Simulation summary

Ti5O9 (P-1) | HSE | net magnetization: 0.00 μ_B/atom
Pb7GeTe8 (Fm-3m) | r2SCAN+rVV10 | E_form: -0.41 eV/atom
Fe3PtN (iron platinum nitride) (Pm-3m) | r²SCAN | net magnetization: 1.75 μ_B/atom; vs experimental value: saturation moment per atom 1.58 μB (fcc)
BaThSb2 (barium thorium antimonide) (R-3m) | r²SCAN | E_form: -1.28 eV/atom
Cd2ZnTe2Se (P3m1) | r2SCAN+rVV10 | modulus of elasticity in shear: 16 GPa | elastic modulus: 44 GPa
pyrite-type ZnSe2 (Pa-3) | the RPA on the bulk modulus (on r2SCAN's orbitals) | B_0 (RPA): 70.4 GPa
C6O3N6 (P21), (101) surface | r2SCAN+D4 | surface energy σ: 0.16 J m⁻²
intermetallic TiFePt2 (I4/mmm) | r²SCAN | E_form: -0.78 eV/atom
intermetallic Y3ThFe8 (R3m) | r2SCAN with spin-orbit coupling, self-consistent | MCA constant K from self-consistent r2SCAN calculations: -2.18 MJ/m³ | self-consistent r2SCAN magnetic anisotropy energy per magnetic atom: -0.304 meV
hexagonal InGaO3 | r²SCAN | mass density: 6.71 g/cc | ΔE vs. competing phases: -2 meV/atom | cohesive energy (E_coh): 4.72 eV/atom
Pt5SiSb (P4/mmm) | r2SCAN+rVV10 | net magnetization: 0.00 μ_B/atom
Ni2InSbO6 (R3) | r²SCAN | largest site-resolved magnetic moment: 1.62 μ_B | net magnetization: 0.00 T | min(E_non-FM) − E_FM: -35 meV per magnetic atom; vs experimental value: ordered moment 1.89 μB (trigonal corundum-related Ni3TeO6 type, for Ni, 1.7 K, neutron powder diffraction)
Zn2Si2AsP3 (C2) | HSE | calculated VBM–CBM gap: 1.90 eV
intermetallic Y5Co5Ga (Cmcm) | r²SCAN | mass density: 6.16 g/cc | ΔE vs. competing phases: 51 meV/atom | cohesive energy (E_coh): 4.47 eV/atom | total DOS at the Fermi energy: 0.61 per eV per atom
rocksalt NaF | r²SCAN | calculated VBM–CBM gap: 7.28 eV; vs experimental value: band gap 11.5 eV (approximate)
AlTeI (P21/c) | HSE | calculated VBM–CBM gap: 3.33 eV
BeAl2S4 (I-42m) | diffusion Monte Carlo on cohesion (with LDA's fixed nodes, against r2SCAN) | DMC correction to E_coh: -0.03 eV/atom
Sb2Se (P-3m1) | rev-vdW-DF2 | net magnetization: 0.00 μ_B/atom
Dy3NiGaSe7 (P63) | r²SCAN | mass density: 6.98 g/cc | ΔE vs. competing phases: 26 meV/atom
Hf2Se3 (hafnium selenide) (C2/m) | r²SCAN | E_form: -1.43 eV/atom
PbP2S6 (R3), light: sun, lifetime: 1, gap: G0W0, bands: semilocal | AMSET (on r2SCAN's bands) | electron drift mobility in the PV cell: 18.4 cm² V⁻¹ s⁻¹ | hole drift mobility in the PV cell: 15.9 cm² V⁻¹ s⁻¹
Mg2SnF6 (P-31m) | r²SCAN | volume: 13.5 A^3/atom
TiNb2C3 (C2/c), (131) surface | r²SCAN | surface energy σ: 1.66 J m⁻²
Ca4P2O (I4/mmm) | derived from diffusion Monte Carlo on cohesion (with LDA's fixed nodes) and from the RPA on formation and cohesion (on r2SCAN's orbitals) | cohesive energy missed by the RPA: 0.24 eV/atom